crystal	space group	case	theory	remark	result	measured
SnSe₂ (tin(IV) selenide)	No. 194	-	SG4	doubtful: it includes the strain energy of another functional's geometry	energy relative to the P21/c phase 93.04 meV/atom	-
B2 ZnY	Pm-3m	-	rev-vdW-DF2	-	C44 44.46 GPa; VRH Poisson's ratio 0.276; longitudinal acoustic velocity (polycrystalline average) 4.347 km s⁻¹; polycrystalline shear wave velocity 2.418 km s⁻¹; ΘD (elastic) 284.7 K	C44 = 47.3 GPa (single crystal, single-crystal measurement), Debye temperature = 306.8 K (single crystal, from elastic constants, single-crystal elastic constants)
infinite-layer CaCuO₂	-	+3.6% shear deformation between [001] and [100]	r2SCAN meta-GGA	-	theoretical bandgap 0.00 eV	unstrained CaCuO2 (P4/mmm): band gap = 1.5 eV
RuCuAl3	I4mm	+6.75% shear strain between [110] and [001]	SevenNet-0 (machine-learned potential)	-	strain energy 7.799 meV/atom; shear component of the stress tensor 2.767 GPa	-
GeNiV	No. 189	-	r2SCAN meta-GGA	-	total magnetic moment per atom 0.57 μB per atom	-
SiC (carborundum)	No. 164	-	HSE06 hybrid DFT	-	calculated density 3.149 g/cm^3; mean distance to the closest neighbouring atom 1.817 Å; lattice parameter a 3.074 Å; c-axis length 10.34 Å; mean bond length between the C site and its 4 nearest neighbours 1.853 Å	SiC (4H, P63mc): density = 3.2 g/cm³
CoFePt₂	No. 123	-	DFT-LDA	-	electronic density of states near the Fermi level (within about 0.2 eV) 0.838 states/eV per atom; average vF 3.678 10⁵ m/s; spin polarization around the Fermi energy -40.48 %; maximum local spin moment 2.862 μ_B	-
IrPu₂	No. 189	-	PET-OMat-S (machine-learned potential)	-	heat of formation -0.47 eV atom⁻¹	-
MoP₂ (molybdenum diphosphide)	No. 36	uniaxial [100] strain of +0.75%	vdW-DF-cx	-	electronic density of states near the Fermi level (within about 0.2 eV) 0.175 states/eV per atom	-
Ag₂Li₂S₄Ti	No. 121	uniaxial [001] strain of -2%	PBE0	-	theoretical direct gap Eg,dir 3.874 eV; median photon energy of the optical transitions 6.682 eV	-
CuPdSrZn	No. 160	-	vdW-DF3-opt1	-	electronic density of states near the Fermi level (within about 0.2 eV) 0.409 states/eV per atom; average vF 6.584 10⁵ m/s	-
FeMnPtTi	No. 47	uniaxial [001] strain of -2.4%	r2SCAN+SOC	doubtful	total magnetic moment per atom 1.21 μB per atom	-
BaCu₃O₄	No. 65	-	r2SCAN meta-GGA	-	distance from copper to the furthest atom in its first coordination sphere 1.941 Å	-
4H-tin(IV) sulfide	-	4 GPa	TASK	-	median photon energy of the optical transitions 6.712 eV	-
Ca₃PbSe₄	No. 123	-	r2SCAN meta-GGA	-	hole eff. mass (directional harmonic avg.) 0.187 m0; Voigt–Reuss–Hill shear modulus 32.99 GPa; Hill Young's modulus EH 81.68 GPa; C11 94.92 GPa; C12 42.71 GPa	-
MnPd₃	No. 194	-	DFT (PBEsol)	-	total magnetic moment per atom 1.18 μB per atom	-